Simulation summary

ordered Ge<sub>0.5</sub>Si<sub>0.5</sub>O<sub>2</sub> (space group C222<sub>1</sub>, #20) / DFT-PBE / a 7.164 Å / lattice constant b 7.169 Å / c lattice constant 7.110 Å
ordered In<sub>0.8</sub>Ga<sub>0.2</sub>P (space group Imm2, #44) / PET-MAD-S 1.6 (machine-learned potential) / formation energy from the elements -0.39 eV per atom
scheelite-type AgReO<sub>4</sub>, (001) surface plane, t<sub>film</sub> = 8.7 Å / HSEsol / E<sub>vac</sub> − E<sub>VBM</sub> 8.73 eV
SrTe (strontium telluride), (110) slab, approximately 9 Å thick, with Ba on the outermost Sr sites / DFT (LDA) / E<sub>vac</sub> − E<sub>VBM</sub> 3.89 eV
rock-salt PbSe (space group Fm-3m), (001) surface, 9.3 Å film / revPBE (remark: doubtful: it includes the strain energy of another functional's geometry) / γ<sub>surf</sub> 0.15 J m⁻²
Sc2GaN3 (space group Immm) / SevenNet-0 (machine-learned potential) / cell volume per atom 10.9 Å3/atom
Ti<sub>3</sub>Co<sub>3</sub>SiGe<sub>2</sub> (space group P-6, #174) / SCAN (remark: doubtful: it includes the strain energy of another functional's geometry) / formation energy from the elements -0.67 eV per atom
LiAg intermetallic, (110) slab, approximately 11 Å thick, with Mn on the outermost Li sites / DFT-PBE / calculated band gap 0.00 eV
SnPb3O4 (space group I4mm), sheet, 2 layers / rVV10 / cleavage energy E<sub>cl</sub> 0.52 J m⁻²
Ga<sub>3</sub>As<sub>2</sub>Sb (space group Cm, #8), neutral Sb-on-As antisite, 30-atom supercell, elemental reference states / DFT-PBE / defect formation energy 0.46 eV
Rb<sub>2</sub>PdC<sub>2</sub> (rubidium palladium carbide) (space group P-3m1, #164), (11-20) surface plane, t<sub>film</sub> = 10.7 Å / DFT-r2SCAN / calculated band gap 1.32 eV [lab value: Rb2PdC2 (P-3m1): optical gap = 2.77 eV (at the absorption edge's inflection point, at an unstated temperature, by diffuse reflectance, on a powder)]
AuAlS3 (space group Cc) / DFT-PBE / calculated band gap 0.17 eV
ordered Ga<sub>0.25</sub>Al<sub>0.75</sub>N (space group P3m1, #156), Fe on the Ga site, 1 out of 4 / HSE03 / calculated widest DOS gap near the Fermi level E<sub>F</sub> 2.851 eV / calculated HOMO-LUMO gap 2.851 eV / net magnetic moment of the simulation cell (spin only) 5 μB / largest single-site spin moment (m<sub>max</sub>) 4.004 μB [lab value: Ga0.25Al0.75N (alloy, wurtzite, P63mc): band gap = 5.25 eV (film, 300 K, deep-UV photoluminescence)]
In2AlAs2Sb (space group Imm2), (100) surface, 4.4 Å film / DFT-PBE / E<sub>vac</sub> − E<sub>VBM</sub> 5.11 eV
4H-Ge (space group P63/mmc), (0001) surface, 6.7 Å film, hydrogen-capped / DFT-PBE / centre-to-centre vertical distance between the film's highest and lowest atoms other than hydrogen 4.046 Å / d<sub>min</sub> (non-H atoms only) 2.474 Å
LaY3Al4O12 (space group Im-3m) / DFT-PBEsol / cell volume per atom 10.1 Å3/atom